Computed values

Mg₅TiIr₆ (001) surface (space group Immm, orthorhombic), t_film = 13.0 Å by PET-OMAD-S (machine-learned potential) → surface energy σ 1.79 J m⁻²
Sc₆MnGa₅ (001) surface (space group Immm, orthorhombic), t_film = 13.9 Å by HISS → electronic density of states near the Fermi level (within about 0.2 eV) 0.245 states/eV per atom
Nb5Pt (space group Cmmm) by MACE-MPA-0 (machine-learned potential) → G_VRH 57.52 GPa, E_Hill 157.6 GPa, Poisson's ratio (Voigt–Reuss–Hill average) 0.370, polycrystalline longitudinal sound velocity 5.197 km/s, vt (polycrystal) 2.361 km/s, ΘD (elastic) 304.1 K
TiTaAl4 (space group Cmcm), (010) surface, 12.2 Å film by SCAN+rVV10 (remark: doubtful: it includes the strain energy of another functional's geometry) → surface energy σ 2.06 J m⁻²
MgLaNO (space group Pca21) by SevenNet-l3i5 (machine-learned potential) (remark: without LO-TO splitting) → highest phonon wavenumber at q = 0 (without LO–TO splitting) 577 cm-1
Ag₂In₂SeTe₃ (space group C2, monoclinic) by r2SCAN+D4 → computed widest band gap in the vicinity of the Fermi level 0.494 eV, computed gap between the highest occupied and lowest unoccupied levels 0.494 eV
IrAl₃ (space group P4₂/mnm, tetragonal), platinum substitutional on iridium (PtIr), 1/8 substitution by r²SCAN → a-axis length 6.570 Å, lattice parameter c 6.364 Å, doped-site bond distance d_avg, averaged over the 9 nearest neighbours 2.585 Å, lattice volume change on a per-atom basis 0.204 %
orthorhombic yttrium indate by HSE06 → computed bandgap energy 4.30 eV; vs measured: YInO3 (P63cm): band gap 3.8 eV (powder, diffuse reflectance edge)
YSbS₃ (space group P2₁/m, monoclinic) by GGA-PBEsol → average volume per atom 22.3 Å^3/atom
VSiSb (100) surface (space group P4/nmm, tetragonal), t_film = 3.5 Å by HSE12s (remark: doubtful: it includes the strain energy of another functional's geometry) → surface energy σ 0.98 J m⁻²
TiWMoAl (space group F-43m) by MVS → electronic density of states near the Fermi level (within about 0.4 eV) 0.832 states/eV per atom
Ti₂AlC MAX phase (space group P6₃/mmc, hexagonal) by LDA → electronic density of states near the Fermi level (within about 0.4 eV) 0.414 states/eV per atom